Calculated properties

| compound | space group | system | experiment | method | remark | result |
|---|---|---|---|---|---|---|
| InGa4P3As2 | Cm | neutral In-on-Ga antisite (site 2 of 4), 30-atom cell, from the pure elements | - | PBEsol | doubtful: it includes the strain energy of another functional's geometry | formation energy 0.20 eV |
| rhombohedral Bi | R-3m | - | volume = 35.39 Å³/atom (diffraction) | PBEsol | - | volume 34.6 Å³/atom |
| MgSn3O4 | I4mm | - | - | r2SCAN+D3(BJ) | - | lattice constant a 5.379 Å; lattice constant c 9.291 Å; density 5.491 g/cm³; mean distance to the nearest neighbour 2.071 Å; mean spacing of the layers 4.646 Å |
| rhombohedral Hg$_4$S$_5$Zn | R3m | (11$\bar{2}$0) surface plane, 8.3 Å thick | - | HSE06+D4 | - | electron affinity 4.56 eV |
| monoclinic Al$_6$MoTi | C2/m | (010) surface plane, 7.6 Å thick | - | rev-vdW-DF2 | - | density of states within about 0.2 eV of the Fermi level 0.646 states/eV per atom |
| MgZnO2 | R-3m | (11-20) surface, 7.6 Å film | - | PBE | - | electron affinity 4.16 eV |
| In2AlGaSe2Te2 | - | freestanding sheet | - | PW91 | doubtful | electron affinity 4.60 eV |
| Mg | R-3m | (0001) surface, 5.2 Å film | Mg (P63/mmc): mean surface energy = 0.79 J/m² | LDA | doubtful: it includes the strain energy of another functional's geometry | surface energy 0.69 J/m2 |
| trigonal Mg$_2$O$_3$Zn | P$\bar{3}$m1 | (10$\bar{1}$0) surface plane, 5.2 Å thick | - | HSE06 | - | ionization energy 6.61 eV |
| WGeSi | I4mm | (110) surface, 6.9 Å film | - | PBEsol | - | surface energy 2.21 J/m2 |
| trigonal BGaNSb | P3m1 | (11$\bar{2}$0) surface plane, 8.6 Å thick | - | PBEsol | - | mean distance to the nearest neighbour 1.792 Å; distance between the film's outermost nuclei 7.851 Å; shortest distance between two atoms 1.396 Å |
| orthorhombic Si$_4$TaTi | F222 | - | - | r2SCAN+SOC | - | density of states within about 0.4 eV of the Fermi level 0.256 states/eV per atom |
| tetragonal GeO$_2$ | P4$_3$2$_1$2 | neutral vacancy on the O sublattice, 24-atom supercell | - | PBE | - | mean outward shift of the defect site's first shell of neighbours -0.280 Å; largest shift of a host atom 0.380 Å |
| beta-N$_4$Si$_3$ | - | N-site C (site 1 of 2), on 1 of 16 sublattice sites | - | PBE | - | lattice constant a 7.723 Å; lattice constant c 2.920 Å; mean distance from the doped site to its 3 nearest neighbours 1.824 Å; change in volume per atom 1.449 % |
| trigonal CSi$_5$ | P3m1 | - | - | PW91 | - | density of states within about 0.2 eV of the Fermi level 0.094 states/eV per atom |
| trigonal Al$_3$Pt$_2$ | P$\bar{3}$m1 | neutral vacancy on the Al sublattice (6-fold site), 30-atom cell, Al-rich growth conditions | - | PBEsol | - | formation energy 2.47 eV |
| CuSn4 | Ccce | (110) surface, 8.3 Å film | - | r2SCAN | - | surface energy 0.38 J/m2 |
| monoclinic Ge$_4$Si$_3$Sn | Cm | Si-site Ga (next to 3 Ge and 1 Si), doped with 8.33% gallium | - | PBEsol | - | computed gap between filled and empty levels 0.000 eV |
| wurtzite BP | P63mc | (10-10) surface, 11.0 Å film | - | PBEsol | - | surface energy 1.66 J/m2 |
| trigonal HgS$_2$Zn | P3m1 | neutral Hg-on-Zn antisite defect (site 2 of 3), pure-element reservoirs, 36-atom supercell | - | PBEsol | doubtful: it includes the strain energy of another functional's geometry | formation energy 0.93 eV |
| W2Mo | - | (001) film, about 14 Å thick, with Ta for the outermost W | - | PBE | - | computed band gap 0.00 eV |
| InVSe4 | Pmn21 | sheet, 2 layers | - | vdW-DF-C09 | - | computed band gap 0.00 eV |
| cubic C$_4$SiSn$_3$ | P$\bar{4}$3m | C-site P, on 1 of 16 sublattice sites | - | SCAN | doubtful: it includes the strain energy of another functional's geometry | substitution energy 0.75 eV |
| trigonal Ga$_2$PSb | P3m1 | neutral Sb-on-P antisite defect, pure-element reservoirs, 36-atom supercell | - | PBE | - | formation energy 0.29 eV |